First-principles data

tetragonal Ge (germanium) in P4₃2₁2, no. 96
functional: GGA-PBE
unit-cell parameter a: 6.017 Å
lattice parameter c: 7.165 Å
density: 5.579 g cm⁻³
mean nearest-neighbour distance: 2.521 Å
smallest first-neighbour distance of germanium: 2.521 Å
longest Ge–neighbour distance in the first coordination sphere: 2.552 Å
experimental value: a = 5.93, c = 6.98 Å (st12), density 5880 kg/m³ (γ, tP12, metastable, decompressed from high pressure)

orthorhombic MnFeCoNi₅ in Pmm2, no. 25
functional: PET-OMat-S (machine-learned potential)
mean atomic volume: 11.1 Å³ per atom

cubic perovskite barium stannate
functional: HSE06@PBE
theoretical minimum direct energy gap: 2.943 eV
experimental value: smallest direct gap 3.5 eV (single crystal, onset of direct absorption, approximate, ellipsometry)

WS2 in P63/mmc, +1% uniaxial strain along [11-20]
functional: GFN1-xTB (tight binding)
remark: without LO-TO splitting
highest Γ-point phonon frequency: 447 cm^-1
experimental value: unstrained WS2 (P63/mmc): highest zone-centre phonon 438.3 cm⁻¹ (powder, 300 K, infrared reflectance)

Cd2Bi2S4IBr in Cm
functional: optB88-vdW
me*: 0.33 m_e

MnCd3O4 in P4/mmm
functional: revPBE
enthalpy of formation: -1.05 eV per atom

MnSiN2 in Pna21
functional: GGA-PBEsol
theoretical band gap: 1.32 eV
experimental value: band gap 3.5 eV (powder, diffuse reflectance)

trigonal Sn₂GeSi in P3m1, no. 156, external pressure of 4.5 GPa
functional: GGA-PBE
remark: without LO-TO splitting
highest Γ-point phonon frequency: 354 cm^-1

defect chalcopyrite zinc thiogallate, -1% (001) biaxial strain
functional: SCAN
me*: 0.24 m_e

monoclinic Ca₃LaVO₆ in C2/c, no. 15
functional: PBE+U
unit-cell parameter a: 9.425 Å
b lattice parameter: 9.625 Å
lattice parameter c: 6.637 Å
conventional-cell β: 90.50 deg

beta-tellurium trioxide, (0001) in-plane biaxial strain of -4.5%, no out-of-plane cell relaxation
functional: GW (G0W0@PBE)
theoretical band gap: 3.26 eV
experimental value: unstrained TeO3 (VF3-type rhombohedral (phase I, beta-TeO3), R-3c): band gap 3.25 eV (powder)

hexagonal Ti₂Ga in P6₃/mmc, no. 194, external pressure of 7.5 GPa
functional: r²SCAN
electronic density of states near the Fermi level (within about 0.2 eV): 1.016 states/eV per atom

InGaS₂, nanosheet
functional: GGA-PBEsol
remark: doubtful
electron affinity (EA): 4.52 eV

orthorhombic NaAgTe in Pnma, no. 62, external pressure of 8 GPa
functional: r²SCAN
mean atomic volume: 21.6 Å³ per atom

Fe2Pd in P-3m1
functional: PET-OMat-S (machine-learned potential)
enthalpy of formation: 0.07 eV per atom

AlBN2 in P3m1
functional: PET-MAD-S 1.6 (machine-learned potential)
remark: without LO-TO splitting
highest Γ-point phonon frequency: 1046 cm^-1